Simulation summary

Crystal  Space group  System  Functional  Remark  Result  observed
Hf2BeGeTe  P-6m2  -  r²SCAN+rVV10, quasi-harmonic to first order  -  mean linear thermal expansion coefficient at 300 K from r2SCAN 8.4 ppm/K; linear thermal expansivity α averaged from 300 K to 1000 K using the r2SCAN meta-GGA 9.1 ppm/K; thermodynamic Gruneisen parameter γ_th at T = 300 K from the r2SCAN meta-GGA 1.53; isochoric temperature derivative of pressure at 300 K from r2SCAN 3.10 MPa/K; axial thermal expansivity along a at T = 300 K from r²SCAN 7.3 ppm/K; coefficient of thermal expansion α_b in the b direction at 300 K calculated with r2SCAN 7.3 ppm/K  -
Cu3Ga  Fm-3m  -  r²SCAN  -  net magnetization 0.00 μB/atom  -
LiGeTe2  P-1  -  r²SCAN  -  net magnetization 0.00 μB/atom  -
In6WO12  R-3  -  HSE06  -  theoretical band-gap energy 3.70 eV  -
NbGaSi  I41/amd  -  r²SCAN  -  ΔH_f -0.48 eV atom⁻¹  -
SiSeS  I212121  bands: hse06, direction: fastest, kelvin: 300, field: 100, length: 50  ensemble Monte Carlo (on r²SCAN's valleys corrected by HSE06)  with couplings borrowed from higher states  Monte Carlo electron mobility along the field 110 cm²/Vs  -
NiCuBe2  Fm-3m  -  r²SCAN  -  ΔH_f -0.26 eV atom⁻¹  -
Li4Bi3  P4/mmm  -  r²SCAN, from the optical spectrum  -  free-carrier plasma energy 6.21 eV  -
HfTi4Mo3  R-3m  (10-17) surface  r²SCAN  -  E_vac − E_F 3.67 eV  -
K4Ca4Mn8Sn3Sb5  P4mm  double counting: fixed, bands: r2scan, kelvin: 600  r²SCAN+DMFT at 600 K with a fixed double counting  -  change in resistivity ρ on lowering the assumed scattering rate from Γ to Γ/10 8 %; DMFT-calculated S²/ρ in the PM phase at 600 K 0.7 μW/(cm K²); κ_e(600 K) from paramagnetic DMFT 1.1 W m-1 K-1  -
Ag2CuF8  P21/c  -  r²SCAN  -  volume per atom 13.3 Å³/atom  -
LuPt2CdBi2  I-42d  -  r²SCAN+rVV10  -  G-modulus 35 GPa; E-modulus 95 GPa  -
ZnZrTa2O8  P-1  -  r²SCAN  -  K_0 202 GPa  -
SrNiH3  Pm-3m  -  r²SCAN  -  mass density 5.08 g cm⁻³; signed distance to the hull of all other phases (positive above) 27 meV atom⁻¹; cohesive energy per atom 3.14 eV atom⁻¹; density of states at the Fermi energy 0.18 per eV per atom  -
Cs2SeO3  P-3m1  (01-11) surface  r²SCAN  -  surface energy γ 0.21 J m⁻²  -
ordered Mg0.75Hg0.25As4  C2  -  r²SCAN  -  mass density 5.13 g cm⁻³; signed distance to the hull of all other phases (positive above) 20 meV atom⁻¹; cohesive energy per atom 2.79 eV atom⁻¹  -
HfSn3S6  R3m  -  r²SCAN+rVV10  -  K_0 36 GPa  -
ScCuGe  F-43m  (100) surface  r²SCAN  -  surface energy γ 1.54 J m⁻²  -
MgTi2O5  C2/c  -  r²SCAN  -  ΔH_f -3.27 eV atom⁻¹  MgTi2O5 (Cmcm): formation enthalpy = -2508 kJ/mol (powder, 298 K, quoted from thermochemical tables)
ordered Zr0.5Ti0.5Fe2  F-43m  -  r²SCAN  -  volume per atom 14.1 Å³/atom  -
Lu3Se4  I4/mmm  -  r²SCAN+rVV10  -  net magnetization 0.00 μB/atom  -
Zr3Se2S  P-62m  -  r²SCAN+rVV10  -  mass density 6.67 g cm⁻³; cohesive energy per atom 6.07 eV atom⁻¹; density of states at the Fermi energy 0.076 per eV per atom  -
NaAlSb4  Pnma  temperature: 600, bands: hse06, carriers: electrons, doping: 19  AMSET without the carriers' screening of phonons (r²SCAN's bands fitted to HSE06's, with spin-orbit coupling)  -  AMSET-calculated electron mobility μ_e at 600 K 58 cm²/Vs; second-best-axis μ_n at 600 K computed with AMSET 71 cm²/Vs; relative contribution of polar optical phonons to electron scattering in the pure crystal at 600 K 85 %; polar optical phonon scattering rate of electrons in the pure crystal at 600 K 63.3 per ps; μ_n from AMSET at 600 K and 10¹⁹ electrons/cm³ 48 cm²/Vs; n-type electrical conductivity from AMSET at a carrier density of 10¹⁹ cm⁻³ and T = 600 K 77 S/cm  -
Ag2ZnSnTe4  I-4  -  HSE06  -  theoretical E_g^dir 0.85 eV  -
ordered Rb0.5K0.5Te  P-62m  -  r²SCAN+rVV10 with independent particles and HSE06's gap  -  spread of the absorption onset energy E_onset between polarisations 0.79 eV; IPA optical dielectric constant 4.55; maximum theoretical power conversion efficiency (PCE) of a solar absorber layer 500 nm thick 3.8 %; optical absorption coefficient α at 589 nm 0.26 per μm  -
AcVO4  P21/c  -  r²SCAN  -  mass density 6.34 g cm⁻³; signed distance to the hull of all other phases (positive above) -266 meV atom⁻¹; cohesive energy per atom 6.56 eV atom⁻¹  -
Li4Ti4O7N  Pmm2  -  r²SCAN  -  mass density 4.09 g cm⁻³; cohesive energy per atom 5.81 eV atom⁻¹; density of states at the Fermi energy 0.15 per eV per atom  -
VWCl6  P-31m  -  r²SCAN+U+rVV10  -  min ω_opt(Γ) over both magnetic orders -69 cm⁻¹  -
Ge2Te3  P-31m  -  rev-vdW-DF2  -  net magnetization 0.00 μB/atom  -
Pd4CdSi3  Pmn21  spin-orbit: if heavy  r²SCAN  -  300 K resistivity of 8-nm-wide square nanowires from r2SCAN, corrected for spin-orbit interaction where applicable 49.6 μΩ cm  -
ordered Cd0.5Zn0.5Sb2  P212121  -  r²SCAN+rVV10  -  theoretical band-gap energy 0.90 eV  -
SrLa2C6  P21/c  temperature: 900, bands: hse06, carriers: electrons, doping: 19  strained cells' stresses (r²SCAN)  -  longitudinal modulus used as AMSET input 135 GPa  -